AuCu2AsS4 (No. 111) was studied in PET-OMat-S (machine-learned potential), where its C44 equals 25.50 GPa, its Poisson's ratio (Voigt–Reuss–Hill average) equals 0.373, its isotropic aggregate V_P equals 4.194 km s⁻¹, its isotropic aggregate V_S equals 1.885 km s⁻¹ and its θ_D from the mean sound velocity equals 233.0 K. Within WC, NaAuCl2 (No. 123) is found to have a C44 of 3.72 GPa and a Poisson's ratio (Voigt–Reuss–Hill average) of 0.435. Al2PAs (No. 115) was studied in MACE-MPA-0 (machine-learned potential), where its C44 equals 55.14 GPa, its Poisson's ratio (Voigt–Reuss–Hill average) equals 0.306, its empirically estimated Vickers hardness equals 6.174 GPa, its isotropic aggregate V_P equals 6.954 km s⁻¹, its isotropic aggregate V_S equals 3.677 km s⁻¹ and its θ_D from the mean sound velocity equals 437.1 K. Within PBE, B2 ScMg is found to have a C44 of 54.35 GPa and a Poisson's ratio (Voigt–Reuss–Hill average) of 0.254. Ti3Ir3GeSi2 (P-6) was studied in SevenNet-0 (machine-learned potential), where its C44 equals 36.82 GPa. Within PET-OMAD-S (machine-learned potential), In5NP2As2 (R3m) is found to have a C44 of 23.93 GPa. TaMo3N4 (No. 164) was studied in PET-OMat-S (machine-learned potential), where its C44 equals 220.3 GPa, its Poisson's ratio (Voigt–Reuss–Hill average) equals 0.255, its isotropic aggregate V_P equals 7.668 km s⁻¹, its isotropic aggregate V_S equals 4.398 km s⁻¹ and its θ_D from the mean sound velocity equals 668.7 K. PbZnSe2 (No. 166) was studied in PET-MAD-S 1.6 (machine-learned potential), where its C44 equals 26.14 GPa. Within PET-MAD-S 1.6 (machine-learned potential), Cu2NF (No. 115) is found to have a C44 of 3.33 GPa. YAl4N5 (No. 166) was studied in PET-MAD-S 1.6 (machine-learned potential), where its C44 equals 150.0 GPa, its Poisson's ratio (Voigt–Reuss–Hill average) equals 0.219, its isotropic aggregate V_P equals 9.559 km s⁻¹, its isotropic aggregate V_S equals 5.734 km s⁻¹ and its θ_D from the mean sound velocity equals 892.2 K. WTaGe2Si2 (No. 123) was studied in MACE-MPA-0 (machine-learned potential), where its C44 equals 112.0 GPa, its Poisson's ratio (Voigt–Reuss–Hill average) equals 0.232, its isotropic aggregate V_P equals 5.601 km s⁻¹, its isotropic aggregate V_S equals 3.309 km s⁻¹ and its θ_D from the mean sound velocity equals 444.2 K. Within SevenNet-0 (machine-learned potential), Ti4Ru2CN (No. 164) is found to have a C44 of 56.04 GPa, a Poisson's ratio (Voigt–Reuss–Hill average) of 0.388, an isotropic aggregate V_P of 7.028 km s⁻¹, an isotropic aggregate V_S of 3.009 km s⁻¹ and a θ_D from the mean sound velocity of 432.1 K. Experimentally, MgSiO3 (Pbca) has a Debye temperature of 732 K (single crystal, from elastic constants, mean sound speed from measured single-crystal elastic constants). Experimentally, MgSiO3 (Pnma) has a transverse speed of sound of 6.49 km/s (polycrystal, Brillouin scattering). Experimentally, MgSiO3 (enstatite, Pbca) has a Poisson's ratio of 0.22. Experimentally, MgSiO3 (perovskite, Pnma) has a longitudinal speed of sound of 10.86 km/s (298 K, ultrasonic). Within MACE-MPA-0 (machine-learned potential), LiNbO3-type magnesium metasilicate is found to have a C44 of 120.3 GPa, a Poisson's ratio (Voigt–Reuss–Hill average) of 0.243, an isotropic aggregate V_P of 10.12 km s⁻¹, an isotropic aggregate V_S of 5.893 km s⁻¹ and a θ_D from the mean sound velocity of 948.0 K. Cu2ScAlO4 (No. 164) was studied in SevenNet-l3i5 (machine-learned potential), where its C44 equals 25.36 GPa. Measurements on GaP (F-43m) find a C44 of 70.5 GPa (single crystal, 298 K), a Poisson's ratio of 0.31 (single crystal), a Knoop hardness of 9.5 GPa, a longitudinal speed of sound of 6.32 km/s (298 K), a transverse speed of sound of 3.75 km/s and a Debye temperature of 446 K (sphalerite). Within PBEsol, gallium(III) phosphide is found to have a C44 of 67.42 GPa, a Poisson's ratio (Voigt–Reuss–Hill average) of 0.240, an empirically estimated Vickers hardness of 8.038 GPa, an isotropic aggregate V_P of 6.114 km s⁻¹, an isotropic aggregate V_S of 3.577 km s⁻¹ and a θ_D from the mean sound velocity of 434.4 K. BaPtCd (P-6m2) was studied in MACE-MPA-0 (machine-learned potential), where its C44 equals 21.19 GPa and its Poisson's ratio (Voigt–Reuss–Hill average) equals 0.375.